Simulation summary

## antiperovskite Co3CuN
r²SCAN results
computed energy band gap: 0.00 eV

## trigonal Ba4 O36 Si12 Sn3 Ti1 (space group #149)
HSE results
computed energy band gap: 5.30 eV

## MgGe(BO3)2 (space group R-3)
HSE results
computed energy band gap: 6.60 eV

## orthorhombic perovskite barium cerate (space group #62)
TASK results
computed energy band gap: 2.68 eV
experiment: band gap = 4.1 eV (optical absorption)

## orthorhombic Al1 N2 Y1 (space group #26)
HSE results
computed energy band gap: 2.69 eV

## Nb2Se3 (space group P21/m)
r²SCAN results
computed energy band gap: 0.00 eV
experiment: band gap = 0 eV (a metal, no gap)

## tetragonal Co4 Ga3 Ti1 (space group #139)
r²SCAN results
computed energy band gap: 0.00 eV

## rhombohedral Al1 Ba2 Pt1 (space group #160)
r²SCAN results
computed energy band gap: 0.00 eV

## monoclinic Bi1 O4 Te1 (space group #9)
an optimally tuned hybrid with spin-orbit coupling results
computed energy band gap: 3.97 eV

## tetragonal thallium monoselenide
HSE results
computed energy band gap: 0.49 eV
experiment: band gap = 0.74 eV (298 K)

## orthorhombic Ca2 Li2 Sn3 (space group #63)
r²SCAN results
computed energy band gap: 0.00 eV

## cubic lead zirconate (space group #221)
PBE0 results
computed energy band gap: 4.15 eV